Simulation summary

Crystal; Symmetry; Case; experimental value; Method; Volume [Å³ per atom]
orthorhombic In4NAs3; Amm2; -; -; PET-OMat-S (machine-learned potential); 25.8
monoclinic Pb6S5Se; C2/m; -; -; LDA; 24.9
D022-Ga3Ti; -; -; volume 15.67 Å³/atom (diffraction); r²SCAN; 15.5
tetragonal PbAs2Sb2O9; I4/mmm; at 10 GPa; -; PET-OMat-S (machine-learned potential); 12.0
orthorhombic ordered Si0.5Ge0.5; Amm2; ε_biax = -1.2% in the (100) plane; -; Tersoff (force field); 20.9
TiNBr; Cmmm; at 6 GPa; TiNBr (Pmmn) at ambient pressure: volume 18.26 Å³/atom (diffraction); revPBE; 16.1
tetragonal CuW; P4/nmm; ε_biax = +1.6% in the (100) plane; -; PET-MAD-S 1.6 (machine-learned potential); 14.3
orthorhombic Ti2NbHfSi4; Pmmm; -; -; PBE; 15.8
tetragonal NiPtSi2; P4mm; -; -; r²SCAN; 13.1
cubic SbNa3; Fm-3m; -; SbNa3 (P63/mmc): volume 29.48 Å³/atom (diffraction); MACE-MPA-0 (machine-learned potential); 26.3
hexagonal NbN; P6_3mc; -; NbN (Fm-3m): volume 10.50 Å³/atom (diffraction); PET-MAD-S 1.6 (machine-learned potential); 13.1
hexagonal ScN; P-6m2; -; ScN (Fm-3m): volume 10.94 Å³/atom (diffraction); SevenNet-l3i5 (machine-learned potential); 11.8
InGaO3; R-3; +1% uniaxial strain along [1-100]; unstrained InGaO3 (P63/mmc): volume 11.42 Å³/atom (diffraction); PET-OMat-S (machine-learned potential); 11.7
Fe2PtCo9; P4/mmm; -; -; LDA; 10.5
cubic AgYCs2F6; Fm-3m; -; -; r²SCAN; 19.6
tetragonal CrMgK2F6; I4/mmm; at 10 GPa; -; CHGNet 0.3.0 (machine-learned potential); 12.7